HSE06 predicts that a thin (10-10)-oriented layer of LaRhGa (~12 Å thick, indexed on the ordered crystal's axes) has a calculated VBM–CBM gap of 0.00 eV.
HISS+SOC predicts that a 2D form of MoSSe in Pnnm, No. 58 (layer count 1) has a calculated VBM–CBM gap of 2.03 eV. When MoSSe (Janus 1H monolayer, P3m1) is measured, the optical gap is 1.75 eV (monolayer, 77 K, photoluminescence).